DFT results

| Crystal | Space group | System | Functional | Result | experimental value |
|---|---|---|---|---|---|
| Pt2Pd8MgInGe2 | I4/mmm | +2.4% biaxial strain in the (001) plane | r2SCAN meta-GGA | strain normal to the (001) plane -3.117 % | - |
| trigonal Mn3Pb3Se5Te | P3m1 | - | SevenNet-l3i5 (machine-learned potential) | energy of formation -0.39 eV per atom | - |
| rhombohedral MgTi3Ru4 | R-3m | ε_biax = +2% in the (0001) plane | r²SCAN+SOC | volume 14.7 Å³ per atom | - |
| monoclinic PbGeBr4 | C2 | - | SCAN+rVV10 | energy of formation -0.94 eV per atom | - |
| rhombohedral Co3Sn2S2 | R-3m | ε_biax = -0.5% in the (10-10) plane | GGA-PBEsol | volume 14.9 Å³ per atom | unstrained Co3Sn2S2 (R-3m): volume 15.54 Å³/atom (diffraction) |
| cubic MoCu3 | Pm-3n | - | MACE-MPA-0 (machine-learned potential) | energy relative to the Pmmn structure 151.6 meV/atom | - |
| rhombohedral Zn7S5SeTe | R3m | - | Stillinger-Weber (force field) | volume 21.7 Å³ per atom | - |
| hexagonal Cu3Ge | P6_3/mmc | - | GGA-PBEsol | volume 12.3 Å³ per atom | - |
| hexagonal CuFeO2 | P6_3/mmc | ↑↑↓↓ spin order | GGA-PBEsol | largest spin moment on one atom 1.016 μB; energy relative to the parallel start 3.991 meV per Fe atom; density of states within about 0.4 eV of the Fermi level 0.628 states/eV per atom | CuFeO2 (R-3m): ordered moment 4.4 μB (for Fe, by neutron diffraction) |
| tetragonal CaNiSn | P4/nmm | [001] axis strained uniaxially by +1% | TPSS | calculated band gap 0.00 eV | - |
| orthorhombic Sc6S2OSe6 | Imm2 | ε_biax = -1.2% in the (001) plane | r2SCAN meta-GGA | volume 30.9 Å³ per atom | - |
| trigonal Mo2CoNi2Si4 | P3m1 | - | PET-OMat-S (machine-learned potential) | lowest optical phonon at the zone centre (negative if imaginary) 106.6 cm⁻¹ | - |